Calculated properties

Within PBEsol, Sr2TiSnO6 in No. 123 (remark: doubtful) is found to have an effective mass of electrons of 0.64 m_0.

Within RPBE, MgCu2-type ZrV2 is found to have an average volume per atom of 17.0 Å³/atom. In the lab, ZrV2 (Fd-3m) shows a volume of 17.23 Å³/atom (diffraction).

In6AlSb7 in No. 146 was studied in BLYP (remark: doubtful: it includes the strain energy of another functional's geometry), where its formation energy from the elements equals -0.23 eV atom⁻¹.

CrMn2AsO7 in Cm was studied in r2SCAN, where its largest single-site spin moment (m_max) equals 4.260 μB.

SnGe2Si3N8 in No. 5 (-2% (001) biaxial strain) was studied in SevenNet-l3i5 (machine-learned potential), where its average volume per atom equals 11.0 Å³/atom.

Cd3HgZnSe5 in No. 1 (Cm site ordering, fraction of unlike pairs = 33%) was studied in HSE06, where its calculated VBM–CBM gap equals 1.20 eV.

Within PBEsol, Rh3O4 in No. 227 is found to have a largest single-site spin moment (m_max) of 1.187 μB.

A 2D form of SnSe2 was studied in PBE, where its mean in-plane stiffness (2D Young's modulus) equals 56.63 N/m.

Ge3SiO8 in No. 65 (+1.5% (001) biaxial strain) was studied in r2SCAN, where its average volume per atom equals 9.1 Å³/atom.

Within PBEsol, Zn3Sc2O6 in R3m (on the lattice of Zn3In2O6) is found to have a harmonic average of the effective mass of holes over crystal directions of 0.910 m_0.

Within MACE-MPA-0 (machine-learned potential), Ga4Al4Sb3As5 in Pm is found to have a shear modulus (VRH average) of 29.51 GPa and a Young's modulus E in the Hill approximation of 76.00 GPa.

Within PBE, Hf2ZrCN2 in No. 139 ((001) in-plane biaxial strain of -2.4%, no out-of-plane cell relaxation) is found to have a mean nearest-neighbour (NN) spacing of 2.241 Å, a shortest C–X distance (X in the first shell) of 2.239 Å and a maximum first-shell C–neighbour separation r_max of 2.259 Å.

Within LDA, Ti2S3Se in No. 156 is found to have an average volume per atom of 18.5 Å³/atom.

Within PET-MAD-S 1.6 (machine-learned potential), La4Zr3O12 in No. 148 (+0.8% (10-10) biaxial strain) is found to have an average volume per atom of 13.9 Å³/atom.

A 2D form of Hf2VSe6 (strained +1% along both in-plane axes) was studied in PBE, where its DOS within ~0.2 eV of EF equals 0.546 states/eV per atom, its near-EF spin polarization equals 84.62 %, its largest single-site spin moment (m_max) equals 1.254 μB, its strain energy equals 1.726 meV per atom and its average in-plane stress (tensile positive) equals 0.707 N/m.

GeSnBr2I2 in No. 160 (-2.4% [1-100] uniaxial strain) was studied in rev-vdW-DF2, where its a-axis lattice constant equals 4.186 Å, its cell length c equals 40.20 Å, its density ρ equals 4.866 g/cm^3, its mean nearest-neighbour (NN) spacing equals 2.977 Å, its shortest I–X distance (X in the first shell) equals 3.013 Å and its maximum first-shell I–neighbour separation r_max equals 3.164 Å.

HfTa2NbC4 in No. 10 ([010], [001] shear strain component = +1.5%) was studied in r2SCAN, where its mean nearest-neighbour (NN) spacing equals 2.235 Å.

Within rev-vdW-DF2, Sn2Si4C5Ge in No. 156 is found to have an average volume per atom of 13.9 Å³/atom.

A 2D form of MoSe2 was studied in HSE06@PBE, where its electron affinity (EA) equals 3.48 eV.

Cu2InAlO4 in C2/m was studied in PBEsol, where its calculated minimum vertical band gap equals 1.256 eV.

Within LDA, Co3N4 in No. 227 is found to have a polycrystalline Poisson's ratio ν (Hill average) of 0.397, a polycrystalline longitudinal sound velocity of 8.057 km s⁻¹, a polycrystalline shear wave velocity of 3.328 km s⁻¹ and a Debye temperature (elastic) of 551.6 K.

Within PBE, Pt6SbAs in No. 107 is found to have an a-axis lattice constant of 3.967 Å, a cell length c of 17.07 Å, a density ρ of 16.91 g/cm^3 and a mean nearest-neighbour (NN) spacing of 2.716 Å.

fcc La in No. 225 was studied in r2SCAN+rVV10, where its incompressibility equals 28 GPa. Experimentally, it has a bulk modulus of 24.8 GPa (fcc).

Within WC, WTe2 in Pnma (remark: doubtful: it includes the strain energy of another functional's geometry) is found to have a relative energy vs. the 2H polytype of -16.01 meV per atom.